Calculated properties

- ZrCoBi (F-43m), +4.5% biaxial strain in the (110) plane, other dimensions held: DFT-PBE direction-averaged hole mass m_h (harmonic mean) 0.363 m₀, elastic strain energy 61.20 meV per atom, mean in-plane normal stress in the tension-positive convention 9.834 GPa
- calomel (mercury monochloride): DFT (LDA) direction-averaged hole mass m_h (harmonic mean) 0.726 m₀, isotropic shear modulus μ (Hill approximation) 8.91 GPa, Hill Young's modulus E_H 24.47 GPa, C11 30.87 GPa, C12 28.56 GPa; vs experiment: shear modulus 6.88 GPa (tetragonal, single crystal, 298 K, isotropic Hill average from single-crystal elastic constants, Brillouin scattering), C11 18.9 GPa (calomel, single crystal, 293 K), C12 17.2 GPa
- InGa₂N₃ (No. 8), ε_biax = +1% in the (100) plane: DFT-PBE direction-averaged hole mass m_h (harmonic mean) 0.161 m₀, elastic strain energy 2.639 meV per atom, mean in-plane normal stress in the tension-positive convention 3.263 GPa
- Te₂P₂O₉ (No. 9), [100] axis strained uniaxially by +0.5%: DFT-PBEsol direction-averaged hole mass m_h (harmonic mean) 2.429 m₀, elastic strain energy 0.091 meV per atom, uniaxial stress σ (positive in tension) 0.578 GPa
- Al2TaNbO8 (Cm): DFT-PBEsol direction-averaged hole mass m_h (harmonic mean) 2.704 m₀
- Sc₃AlN₄ (No. 215), [110] axis strained uniaxially by +0.75%: GLLB-SC direction-averaged hole mass m_h (harmonic mean) 2.632 m₀
- manganese silicon nitride (MnSiN₂) (No. 33), ε_biax = -0.5% in the (010) plane: DFT-PBEsol direction-averaged hole mass m_h (harmonic mean) 1.185 m₀, maximum local spin moment 3.898 μ_B, elastic strain energy 0.611 meV per atom, mean in-plane normal stress in the tension-positive convention -1.746 GPa
- MgGeZn2O4 (P-42m): DFT-PBE direction-averaged hole mass m_h (harmonic mean) 1.774 m₀